Compound & Space group & Case & Functional & Remark & Result & expt. \\
\hline
La2Nb2N5Cl & Imm2, No. 44 & - & r2SCANh & - & theoretical least direct gap 2.33 eV; density 6.29 g/cm³; energy above competing phases 86 meV/atom & - \\
Hf5Sn2Te2S10 & C2/m, No. 12 & spin-unpolarized & r2SCAN+rVV10 & - & formation energy -1.42 eV/atom & - \\
LiMoF4 & P-1 & - & r2SCAN & - & largest atomic moment 1.16 μB; magnetisation 0.00 T; lead of parallel spins over the best other order -152 meV per magnetic atom & - \\
Li2MgS2 & P-3m1 & - & r2SCANh & - & theoretical band gap 4.53 eV & - \\
BaLu2Se4 & Cmcm & - & r2SCAN & - & density 6.82 g/cm³; energy above competing phases 35 meV/atom; cohesive energy 5.17 eV/atom & BaLu2Se4 (CaFe2O4 type, Pnma): density = 6.97 g/cm³ (X-ray) \\
Li2Ni3F12 & P2 & - & r2SCAN & - & density 3.85 g/cm³; energy above competing phases 36 meV/atom; cohesive energy 3.80 eV/atom & - \\
cesium cobalt trichloride & P63/mmc, No. 194 & - & PBE & - & density 3.51 g/cm³; cohesive energy 3.23 eV/atom & - \\
zinc tungstate & P3121, No. 152 & - & r2SCAN & - & net magnetic moment 0.00 μB/atom & - \\
ZnHfTeO6 & P-31c, No. 163 & - & r2SCANh & - & formation energy -2.12 eV/atom & - \\
lanthanum tantalate & I41/a, No. 88 & - & HSE06 with spin-orbit coupling & - & band gap with spin-orbit coupling in HSE06 6.35 eV; spin splitting at the valence edge in HSE06 0.000 meV; Rashba coefficient of the valence edge in HSE06 0.00 eV Å; spin splitting at the conduction edge in HSE06 0.000 meV; Rashba coefficient of the conduction edge in HSE06 0.00 eV Å; valley splitting of the valence edge in HSE06 0.000 meV & - \\
Ti3Zn2B5 & Cmcm, No. 63 & - & PBE & - & bulk modulus 167 GPa & - \\
MoO2 & Pm & - & PBEsol & - & volume 14.6 Å³/atom & MoO2 (P21/c): volume = 10.96 Å³/atom (diffraction) \\
MnCrF6 & P-1, No. 2 & - & r2SCAN+U & - & theoretical least direct gap 1.28 eV & - \\
ThZr2I6 & P63/mcm & - & HSE06 & - & theoretical least direct gap 1.19 eV & - \\
BiTeF & R3m, No. 160 & - & r2SCAN+rVV10 & - & net magnetic moment 0.00 μB/atom & - \\
SrPbO2 & R-3m, No. 166 & - & HSE06 & - & theoretical band gap 2.52 eV & - \\
Cs2TlYI6 & Fm-3m & - & HSEsol & - & volume 49.6 Å³/atom & - \\
LaFe3Ni2 & P6/mmm, No. 191 & - & r2SCAN & - & formation energy -0.01 eV/atom & - \\
Sr3Cr2O5 & Immm & - & r2SCAN+U & - & theoretical least direct gap 1.31 eV & - \\
MgBe2H6 & C2, No. 5 & - & DD-r2SCANH & - & excess of the least direct gap over the band gap by DD-r2SCANH 0.41 eV & - \\
cerium orthophosphate & I41/a, No. 88 & - & r2SCAN+U & the magnetic order is undecided & largest atomic moment 0.96 μB; magnetisation 0.16 T; lead of parallel spins over the best other order 0.0 meV per magnetic atom & - \\
TlAgSr2O4 & Cmmm, No. 65 & - & r2SCAN & - & theoretical band gap 0.00 eV & - \\
tetragonal Co2NiGa & I4/mmm, No. 139 & - & r2SCAN & - & formation energy -0.11 eV/atom & - \\
KNi5AlAs2 & P4/mmm, No. 123 & - & r2SCAN & - & formation energy -0.47 eV/atom & - \\
CrB3 & R-3m, No. 166 & - & PBE & - & net magnetic moment 0.00 μB/atom & - \\
Cs2NaInSb2 & Ibam, No. 72 & - & HSE06 & - & theoretical least direct gap 1.39 eV & - \\
CrOF & Pmn21, No. 31 & - & r2SCAN+U & - & net magnetic moment 0.00 μB/atom & - \\
La6MgInC2 & Fm-3m, No. 225 & - & r2SCAN+rVV10 & - & density 5.70 g/cm³; cohesive energy 4.81 eV/atom; states at Fermi level 1.12 per eV per atom & - \\
Sr2GeTcO6 & P2/c, No. 13 & - & r2SCAN & - & largest atomic moment 1.45 μB; magnetisation 0.00 T; lead of parallel spins over the best other order -333 meV per magnetic atom & - \\
LiAgF4 & C2/c, No. 15 & - & G0W0 with spin-orbit coupling & - & theoretical band gap 4.93 eV & - \\
NbCuGa & Amm2, No. 38 & - & r2SCAN & - & density 8.72 g/cm³; cohesive energy 4.66 eV/atom; states at Fermi level 0.36 per eV per atom & - \\
MgIrPdGa & F-43m, No. 216 & - & PBE & - & volume 14.8 Å³/atom & - \\